Simulation summary

Calculations on CaZn2 (Imma) (at 3 GPa) with PBEsol+D3 yield a DOS near E<sub>F</sub> (about ±0.2 eV) of 0.500 states/eV per atom.
Calculations on ordered Ta<sub>1.5</sub>Nb<sub>0.5</sub>O<sub>5</sub> (Amm2, no. 38) (under biaxial strain of -0.8% in the (001) plane) with SevenNet-l3i5 (machine-learned potential) yield an atomic volume of 17.7 Å3/atom.
With revPBE, we obtain for HfGeO4 (I41/a) (remark: doubtful) an effective mass of electrons of 0.45 m_0.
Calculations on Al<sub>8</sub>Ni<sub>7</sub>Sc<sub>6</sub>Zn<sub>8</sub> (Fm-3m, no. 225) with DFT-PBE yield a heat of formation of -0.50 eV per atom.
Calculations on CdCl<sub>4</sub>Sn (C2/m, no. 12) with rev-vdW-DF2 yield a unit-cell edge length a of 11.74 angstrom, a b-axis length of 4.006 angstrom, a lattice constant c of 7.132 angstrom, a ρ of 3.778 g/cc, a mean nearest-neighbour distance of 2.697 angstrom and an angle β between the conventional lattice vectors a and c of 102.2 degrees.
With DFT-r2SCAN, we obtain for InBPSb (Pmm2) (remark: doubtful: it includes the strain energy of another functional's geometry) a heat of formation of 0.14 eV per atom.
Calculations on rhombohedral lanthanum aluminate with GW (G₀W₀@PBE) yield a calculated bandgap energy of 5.81 eV. In experiments on it, the band gap is 5.6 eV (single crystal, optical measurement).
Calculations on cubic perovskite barium titanate (under biaxial strain of +0.8% in the (110) plane) with DFT-PBE yield a ρ of 5.910 g/cc, a mean nearest-neighbour distance of 2.177 angstrom, a shortest bond length from Ba to its first coordination sphere of 2.827 angstrom, a d<sub>max</sub> from Ba to its first coordination shell of 2.862 angstrom and an out-of-plane strain normal to (110) of -0.444 %. Measurements on unstrained BaTiO3 (cubic, Pm-3m) find a density of 6.02 g/cm³.
With DFT-r2SCAN, we obtain for FeNa<sub>3</sub>O<sub>4</sub>Tl<sub>3</sub> (P6<sub>3</sub>mc, no. 186) a maximum local spin moment of 3.910 Bohr magnetons.
Calculations on InSb (indium antimonide) (P4/mmm, no. 123) (starting from the P4/mmm structure) with SCAN yield a calculated bandgap energy of 0.00 eV. Measurements on InSb (sphalerite, F-43m) find a band gap of 0.18 eV (at Γ).
Calculations on Mn<sub>3</sub>TeO<sub>6</sub> (manganese orthotellurate) (R-3, no. 148) (under biaxial strain of -2.25% in the (11-20) plane) with mBJ (remark: not the ground state) yield a net magnetic moment μ of 1.50 μ_B/atom.
Calculations on CuZr (Cmcm, no. 63) (under biaxial strain of -3% in the (100) plane) with rev-vdW-DF2 yield a DOS near E<sub>F</sub> (about ±0.2 eV) of 1.042 states/eV per atom, a mean Fermi velocity ⟨v<sub>F</sub>⟩ of 2.505 10⁵ m/s and an average in-plane stress (tensile positive) of -4.455 GPa.
Calculations on B11 CuTi with EAM (force field) yield an atomic volume of 14.8 Å3/atom. As measured, it has a volume of 14.22 Å³/atom (diffraction).
With DFT (LDA), we obtain for In4Te2SeS (Fmm2) a calculated bandgap energy of 0.00 eV.
With MACE-MPA-0 (machine-learned potential), we obtain for ordered Mg<sub>0.5</sub>Zn<sub>0.5</sub>O (P3m1, no. 156) (under biaxial strain of +2% in the (0001) plane) an atomic volume of 12.5 Å3/atom.
With PBE+U, we obtain for Fe3N4 (Fd-3m) (on the lattice of Fe3O4) (remark: doubtful) a DOS near E<sub>F</sub> (about ±0.4 eV) of 0.390 states/eV per atom and an electron spin polarization in an energy window around E<sub>F</sub> of 48.03 %.
Calculations on ordered Ta<sub>0.25</sub>Nb<sub>0.75</sub>Se<sub>2</sub> (P2/m, no. 10) with PW91 (remark: doubtful: it includes the strain energy of another functional's geometry) yield a heat of formation of -0.64 eV per atom.
With DFT-PBE, we obtain for trirutile magnesium antimonate (under biaxial strain of +3% in the (001) plane) a lowest optical phonon frequency at Γ (imaginary shown as negative) of 102.3 cm-1.
Calculations on Br<sub>4</sub>TlY (Cmmm, no. 65) with MS2 yield a hole effective mass (harmonic mean over directions) of 0.634 m_0.
With DFT-HSE06, we obtain for Cd<sub>2</sub>Co<sub>3</sub>N<sub>2</sub>Ni<sub>3</sub> (Pmmm, no. 47) a maximum local spin moment of 1.656 Bohr magnetons.
Calculations on AlAuC<sub>2</sub>Mn<sub>6</sub> (P4/mmm, no. 123) with DFT-PBE yield a ρ of 8.257 g/cc, a mean nearest-neighbour distance of 2.086 angstrom, a unit-cell edge length a of 3.848 angstrom, a lattice constant c of 7.845 angstrom and an average distance from the Al site to its 12 nearest neighbors of 2.661 angstrom.
With DFT-PBEsol, we obtain for Ge<sub>3</sub>N<sub>4</sub> (germanium nitride) (I-43d, no. 220) (uniaxial strain ε = -1.2% along [110]) a ρ of 5.784 g/cc, a mean nearest-neighbour distance of 1.844 angstrom, a shortest bond length from N to its first coordination sphere of 1.842 angstrom, a d<sub>max</sub> from N to its first coordination shell of 1.849 angstrom and a ⟨ε<sub>⊥</sub>⟩ of 0.340 %. Measurements on unstrained Ge3N4 (phase not stated) find a density of 5.2 g/cm³.
With DFT-PBEsol, we obtain for GaO<sub>3</sub>Sc (Cm, no. 8) (remark: doubtful: it includes the strain energy of another functional's geometry) a heat of formation of -2.67 eV per atom.
Calculations on CaN<sub>8</sub>Si<sub>6</sub> (Imm2, no. 44) with PET-MAD-S 1.6 (machine-learned potential) yield a Voigt–Reuss–Hill shear modulus of 97.69 GPa, a polycrystalline Young's modulus (Hill) of 236.7 GPa, a ν<sub>VRH</sub> of 0.212, a longitudinal acoustic velocity (polycrystalline average) of 9.373 km s⁻¹, an aggregate shear-wave velocity V<sub>S</sub> of 5.668 km s⁻¹ and an elastic Debye temperature θ<sub>D</sub> of 822.3 K.
Calculations on AgNi (R-3m, no. 166) with MACE-MPA-0 (machine-learned potential) yield a bulk modulus B of 123 GPa.
Calculations on MgTe (magnesium telluride) (F-43m, no. 216) with SCAN (remark: without LO-TO splitting) yield a highest optical phonon frequency at Γ of 241 cm-1. When MgTe (phase not stated) is measured, the zone-centre TO phonon is 235 cm⁻¹ (300 K, Raman spectroscopy).
Calculations on NaTl-type LiZn (Fd-3m) with LDA (VWN) yield a DOS near E<sub>F</sub> (about ±0.2 eV) of 0.304 states/eV per atom and a mean Fermi velocity ⟨v<sub>F</sub>⟩ of 10.10 10⁵ m/s.
With PBE+U, we obtain for Ca<sub>3</sub>MnO<sub>6</sub>Pt (R-3c, no. 167) a maximum local spin moment of 4.570 Bohr magnetons.
Calculations on CuPt-ordered Ga<sub>0.5</sub>Al<sub>0.5</sub>As (R3m, no. 160) with GW (G₀W₀@PBE) yield a calculated bandgap energy of 1.48 eV.
Calculations on TaSi2CGe2 (P3m1) with DFT-PBEsol (remark: doubtful: it includes the strain energy of another functional's geometry) yield a heat of formation of 0.22 eV per atom.
Calculations on Al<sub>8</sub>MoTi<sub>3</sub> (Imm2, no. 44) (under biaxial strain of -1.5% in the (001) plane) with EAM (force field) yield an elastic strain energy of 1.443 meV/atom and an average in-plane stress (tensile positive) of -0.981 GPa.
With DFT-PBEsol, we obtain for MnS (P63/mmc) (at 7.5 GPa) an atomic volume of 12.2 Å3/atom. Experiment gives MnS (F-43m) at ambient pressure a volume of 21.95 Å³/atom (diffraction).